{"formula": "KTaO3", "sg": "Pm-3m", "case": "+1% biaxial strain in the (110) plane", "xc": "DFT-HSE06", "calculated minimum vertical band gap [eV]": 4.061, "E_strained − E_unstrained [meV atom⁻¹]": 3.106, "average in-plane normal stress (+ tensile, − compressive) [GPa]": 4.136, "lab value": "unstrained KTaO3 (Pm-3m): smallest direct gap 4.15 eV (295 K, spectroscopic ellipsometry)"}
{"formula": "Hf1 S7 Se1 Sn3", "sg": "No. 160", "case": "-0.8% (0001) biaxial strain", "xc": "DFT-HSE06", "calculated minimum vertical band gap [eV]": 1.598, "hole effective mass (harmonic mean over directions) [m₀]": 0.942, "E_strained − E_unstrained [meV atom⁻¹]": 1.080, "average in-plane normal stress (+ tensile, − compressive) [GPa]": -0.821}
{"formula": "LiBaYICl5", "sg": "P1", "case": "on the lattice of LiBaBiICl5", "xc": "DD-r2SCANH", "calculated minimum vertical band gap [eV]": 6.901}
{"formula": "Cd1 I6 K2 Sn1", "sg": "No. 146", "case": "-2% (0001) biaxial strain", "xc": "MGGAC", "calculated minimum vertical band gap [eV]": 2.315}
{"formula": "C₁₈H₁₄O₂Se₂", "sg": "No. 2", "case": "P = 4 GPa", "xc": "GLLB-SC", "calculated minimum vertical band gap [eV]": 1.097}
{"formula": "potassium niobate", "sg": "No. 221", "case": "-1% uniaxial strain parallel to [001]", "xc": "DFT-HSE06", "calculated minimum vertical band gap [eV]": 3.564, "median energy of optical excitations [eV]": 7.350, "E_strained − E_unstrained [meV atom⁻¹]": 1.767, "uniaxial stress σ (positive in tension) [GPa]": -4.286}
{"formula": "baddeleyite (zirconium dioxide)", "case": "[010], [100] shear strain component = +1.5%", "xc": "GW (G0W0 from r2SCAN)", "calculated minimum vertical band gap [eV]": 5.359, "lab value": "unstrained ZrO2 (monoclinic, P21/c): smallest direct gap 5.3 eV (electron energy loss spectroscopy)"}
{"formula": "chalcopyrite CuBSe₂", "xc": "DFT-r2SCAN", "calculated minimum vertical band gap [eV]": 1.719}
{"formula": "As2 Li3 Y1", "sg": "No. 164", "xc": "HSE12", "calculated minimum vertical band gap [eV]": 2.016, "hole effective mass (harmonic mean over directions) [m₀]": 0.270}
{"formula": "CdClI", "sg": "P21/m", "case": "+2.4% uniaxial strain along [001]", "xc": "DFT (LDA)", "calculated minimum vertical band gap [eV]": 2.078}
{"formula": "In2Al4As5Sb", "sg": "P3m1", "case": "+1% biaxial strain in the (0001) plane", "xc": "DFT-HSE06", "calculated minimum vertical band gap [eV]": 1.103, "hole effective mass (harmonic mean over directions) [m₀]": 0.257, "E_strained − E_unstrained [meV atom⁻¹]": 2.249, "average in-plane normal stress (+ tensile, − compressive) [GPa]": 1.408}
{"formula": "Cl1 F1 N2 Sr4", "sg": "No. 166", "xc": "DFT-HSE06", "calculated minimum vertical band gap [eV]": 2.882}
{"formula": "C₂₇H₂₂N₂O", "sg": "No. 2", "xc": "rVV10", "calculated minimum vertical band gap [eV]": 1.945}
{"formula": "SrGaSiH", "sg": "P3m1", "xc": "PBE0", "calculated minimum vertical band gap [eV]": 2.418}
{"formula": "Hf2 S2 Se8 Sn3", "sg": "No. 156", "xc": "r2SCAN0", "calculated minimum vertical band gap [eV]": 2.607}
{"formula": "S4 Sn1 Zr1", "sg": "No. 12", "xc": "HSE06+D3(BJ)", "calculated minimum vertical band gap [eV]": 1.415}
{"formula": "Cd4 Se7 Te1 Zn4", "sg": "No. 25", "xc": "GW (G0W0 from HSE06)", "calculated minimum vertical band gap [eV]": 1.787}
{"formula": "C₂₆H₁₀F₂N₄S₂", "sg": "No. 2", "case": "P = 1 GPa", "xc": "DFT (LDA)", "calculated minimum vertical band gap [eV]": 0.419}
{"formula": "Ba1 N2 Zr1", "sg": "No. 129", "case": "+3% uniaxial strain parallel to [001]", "xc": "DSH", "calculated minimum vertical band gap [eV]": 2.463, "lab value": "unstrained Ba1 N2 Zr1 (P4/nmm): smallest direct gap 1.99 eV (298 K, diffuse reflectance)"}
{"formula": "La2Te2S", "sg": "R-3m", "case": "-3% biaxial strain in the (0001) plane", "xc": "PBE0-1/3", "calculated minimum vertical band gap [eV]": 2.701}
{"formula": "SrSiOSe2", "sg": "P212121", "xc": "DFT-r2SCAN", "calculated minimum vertical band gap [eV]": 3.883}
{"formula": "Ba2 Mo1 O6 Zn1", "sg": "No. 225", "xc": "DFT-HSE06", "calculated minimum vertical band gap [eV]": 3.687}
{"formula": "In3GaS4", "sg": "Cm", "case": "+2% biaxial strain in the (100) plane, other dimensions held", "xc": "rev-vdW-DF2", "calculated minimum vertical band gap [eV]": 0.370}
{"formula": "Bi2 Cl1 S4 Sc1", "sg": "No. 12", "xc": "DFT-HSE06", "calculated minimum vertical band gap [eV]": 2.890}
{"formula": "N3 W1 Y1", "sg": "No. 15", "xc": "DD-r2SCANH", "calculated minimum vertical band gap [eV]": 3.833}
{"formula": "Cd2 Mg1 Te4 Zn1", "sg": "No. 160", "case": "-1.5% (0001) biaxial strain", "xc": "AK13", "calculated minimum vertical band gap [eV]": 1.930}
{"formula": "MgBeSi2As4", "sg": "I-4", "case": "-2% biaxial strain in the (001) plane", "xc": "MN15", "calculated minimum vertical band gap [eV]": 3.005, "E_strained − E_unstrained [meV atom⁻¹]": 6.175, "average in-plane normal stress (+ tensile, − compressive) [GPa]": -2.309}
{"formula": "F2 O6 Sb2 Ti1", "sg": "No. 164", "xc": "GW (G0W0 from r2SCAN)", "calculated minimum vertical band gap [eV]": 3.633}
{"formula": "NaBe4As3", "sg": "P4/mmm", "xc": "PBE0-1/3", "calculated minimum vertical band gap [eV]": 2.769}
{"formula": "silver cyanide", "sg": "No. 160", "xc": "HSE06+D3", "remark": "doubtful: it relaxed to a cell whose proportions differ from the given one's by over 8%", "calculated minimum vertical band gap [eV]": 5.220, "hole effective mass (harmonic mean over directions) [m₀]": 1.530, "c11 [GPa]": 10.56, "c12 [GPa]": 3.69, "c13 [GPa]": 7.42, "c33 [GPa]": 356.6}
{"formula": "Ag1 I5 Rb4", "sg": "No. 71", "case": "cell parameters taken from Rb₄KI₅", "xc": "DFT-HSE06", "calculated minimum vertical band gap [eV]": 3.310}
{"formula": "β-TaNO", "sg": "P21/c", "case": "at 5 GPa", "xc": "DFT-PBEsol", "calculated minimum vertical band gap [eV]": 2.093, "lab value": "TaNO (P21/c) at ambient pressure: smallest direct gap 2.67 eV (powder, optical)"}